First-principles data

compound & space group & system & lab value & functional & calculated E_g [eV] \\
\hline
thallium silver telluride TlAgTe₂ & I4̄m2, no. 119 & - & TlAgTe2 (phase not stated): band gap 0.6 eV & B3LYP & 0.00 \\
In₂BP₃O₁₂ & P6₃/m, no. 176 & at the r2SCAN geometry & - & HISS & 7.19 \\
NaCl-type BaO & - & at the r2SCAN geometry & band gap 4.0 eV (rocksalt) & LC-ωPBE & 8.55 \\
Li2SiO3 & Cmc21 & on the r2SCAN structure & - & an optimally tuned hybrid & 9.31 \\
demicheleite-(Br) (BiSBr) & - & - & band gap 1.88 eV (SbSI type) & revTPSS & 2.08 \\
Hg₃Bi₂S₂Cl₈ & C2/m, no. 12 & - & band gap 3.26 eV (optical measurement) & r²SCAN+D3 & 3.39 \\
ZrSeS & P3m1, no. 156 & structure relaxed with r2SCAN+rVV10 & ZrSeS (P-3m1): band gap 1.46 eV (single crystal, n-type, approximate) & mBJ & 1.08 \\
Bi₂Cs₃I₆Cl₃ & P3̄m1, no. 164 & structure relaxed with r2SCAN+rVV10 & optical gap 2.07 eV & GLLB-SC & 3.36 \\
cesium copper iodide Cs₃Cu₂I₅ & Pnma, no. 62 & - & optical gap 4.1 eV (300 K, lowest peak of the photoluminescence excitation spectrum) & HSE06 hybrid DFT & 3.71 \\
tantalum nickel sulfide Ta₂NiS₅ & Cmcm, no. 63 & - & band gap 0.3 eV (single crystal, 15 K, electronic Raman scattering) & r²SCAN0 & 1.39 \\
Zn3P2S8 & P-4n2 & - & band gap 3.12 eV (optical) & PBE0 & 4.29 \\
gadolinium oxide Gd₂O₃ & Ia3̄, no. 206 & at the r2SCAN geometry & band gap 5.3 eV (bixbyite) & r²SCAN0 & 6.17 \\